Formula, Space group, expt., Theory, Volume per atom [Å³/atom]
TiCrPt4, "Pmmm, orthorhombic", -, GGA-PBEsol, 14.5
Bi2NbO5, "P2/c, monoclinic", -, r2SCAN+rVV10, 15.2
beta-Fe2O(PO4), -, "volume 11.13 Å³/atom (17 K, diffraction)", HSE06 hybrid DFT, 11.2
Zr3CO4, "P-3m1, trigonal", -, r2SCAN+rVV10, 11.5
CuScO, "P-1, triclinic", -, r2SCAN meta-GGA, 13.1
Cs6CaSn8, "Pa-3, cubic", -, HSEsol, 51.8
NbRuS4, "Pm, monoclinic", -, r2SCAN+rVV10, 19.0
ZnSi2Bi2, "P1, triclinic", -, r2SCAN+rVV10, 25.4
MnCo2As2, "R3m, rhombohedral", -, r2SCAN+rVV10, 14.2
Ca4SnBi4, "P-43n, cubic", -, r2SCAN meta-GGA, 34.4
Ag3VO4, "R3m, rhombohedral", "Ag3VO4 (C2/c): volume 14.58 Å³/atom (100 K, diffraction)", r2SCAN meta-GGA, 14.8
VN2O7, "C2/m, monoclinic", -, r2SCAN+U+rVV10, 12.5